K6SbF12 (R-3); r²SCAN; computed E_g: 0.0 eV
Cu2SnSe2S (Cmc21); HSE06; computed E_g: 0.4 eV
LaZnSbO (R-3m); HSE06; computed E_g: 0.9 eV
K2Ce(NO3)6 (P21/c); r²SCAN; computed E_g: 1.9 eV
Na4Sn4(C2O4)3F6 (P-1); HSE06; computed E_g: 3.4 eV
Pb2BiI (R-3m); HSE06; computed E_g: 0.0 eV
silicon dichloride (C2/c); HSE06; computed E_g: 3.6 eV
Na2LaHoTe4 (P2/m); HSE06 (remark: 4f levels left out); computed E_g: 1.9 eV
EuCuAs (P63/mmc); HSE06; computed E_g: 0.0 eV [measured: band gap 0 eV (hexagonal BeZrSi-type, metallic, no gap)]
CoRhPd (I4mm); r²SCAN; computed E_g: 0.0 eV
RbAg3Br6 (P1); HSE06; computed E_g: 0.0 eV
PbCdOCl2 (P21/c); HSE06; computed E_g: 4.4 eV